Calculated properties

Formula  Symmetry  System  experimental value  Theory  Remark  Result
Hg3Se2Te  C2, No. 5  -  -  PBE0-1/3+SOC  -  theoretical band gap 1.66 eV
BSeF  R3m, No. 160  -  -  LDA  -  bulk modulus B_0 45 GPa
Sc4SnC2Sb  P-6m2, No. 187  -  -  r²SCAN  -  mean density of states in a window of roughly ±0.2 eV centred on E_F 0.343 states/eV per atom
SrMgAlNbO6  F-43m, No. 216  -  -  evGW0@r²SCAN  -  theoretical band gap 3.62 eV
ordered Sn0.25Ge0.75  R3m, No. 160  -  -  HISS  -  cell volume per atom 25.3 Å^3/atom
GdGa3O6  R3, No. 146  uniaxial strain ε = +2.4% along [0001]  -  PET-OMat-S (machine-learned potential)  -  cell volume per atom 11.4 Å^3/atom
PdGa2S4  C2/m, No. 12  -  -  HSE  -  mean density of states in a window of roughly ±0.2 eV centred on E_F 0.314 states/eV per atom
SrAgBr6  P-1, No. 2  -  -  LDA  -  mean density of states in a window of roughly ±0.4 eV centred on E_F 0.394 states/eV per atom
Li3LuAs2  C2/m, No. 12  -  -  r²SCAN  -  cell volume per atom 16.8 Å^3/atom
SiGe  Amm2  +3% shear strain between [100] and [001]  Si0.5Ge0.5 (diamond-type random alloy, Fd-3m): highest zone-centre phonon 490 cm⁻¹ (film, 300 K, Raman scattering)  Tersoff (force field)  without LO-TO splitting  maximum zone-center phonon frequency (no LO-TO splitting) 502 cm-1
YTlSe2  P63/mmc  -2% biaxial strain in the (0001) plane  -  HSE  -  theoretical E_g^dir 3.092 eV
BaBe2As2  I4/mmm, No. 139  -  -  MACE-MPA-0 (machine-learned potential)  -  lowest Γ-point phonon frequency excluding acoustic modes (imaginary reported as negative) 86.42 cm-1
L12 Cu3Ag  Pm-3m, No. 221  -  -  r²SCAN  doubtful  Fermi velocity averaged over the Fermi surface 8.981 10⁵ m/s
YFI2  P63/mmc  -1.5% biaxial strain in the (11-20) plane  -  HSE06+D3  -  a-axis lattice constant 4.036 Å; c-axis lattice parameter 15.71 Å; theoretical density 5.359 g/cm³; ⟨d_NN⟩ 2.734 Å; shortest center-to-vertex distance in the F coordination polyhedron 2.312 Å; distance from F to its farthest first-shell neighbor 2.359 Å
Cu  R-3m  -  -  vdW-DF3-opt1  -  mean density of states in a window of roughly ±0.2 eV centred on E_F 0.299 states/eV per atom; Fermi velocity averaged over the Fermi surface 10.30 10⁵ m/s
In2AlSb3  P3m1  -  -  PET-OMAD-S (machine-learned potential)  -  E_form -0.08 eV atom⁻¹
Ba3Sr3As4P2  P-62m, No. 189  -  -  GGA-PBEsol  -  E_form -1.06 eV atom⁻¹
RbLaO2  R-3m, No. 166  -  -  GGA-PBEsol  -  C33 102.8 GPa; C44 23.95 GPa; VRH Poisson's ratio 0.281; longitudinal wave velocity of the polycrystalline aggregate 4.683 km/s; v_t (polycrystal) 2.583 km/s; Θ_D (elastic) 319.6 K
ZrPt2Se4Te2  P3m1, No. 156  -  -  r²SCAN+D3(BJ)  -  mean density of states in a window of roughly ±0.2 eV centred on E_F 0.180 states/eV per atom
HfTiIr4Zn2  P4/mmm  -  -  GGA-PBEsol  without LO-TO splitting  maximum zone-center phonon frequency (no LO-TO splitting) 293 cm-1
Li2GaRhO4  P2/m, No. 10  -  -  r²SCAN  -  mean bond length between the Ga site and its 6 nearest neighbours 2.003 Å
Mo8Al3B  P422, No. 89  -  -  PBEsol+DMFT  -  largest screened d-shell local moment in the paramagnetic phase 0.100 Bohr magnetons; largest equal-time local magnetic moment of any d shell 1.769 Bohr magnetons; quasiparticle mass renormalization 1.118
SnZrCl6  R-3, No. 148  uniaxial strain ∥ [0001]: +1.6%, transverse dimensions constant  -  SOGGA  -  theoretical band gap 2.11 eV
CaRu2Al3  P4/mmm, No. 123  -  -  r²SCAN  without LO-TO splitting  maximum zone-center phonon frequency (no LO-TO splitting) 397 cm-1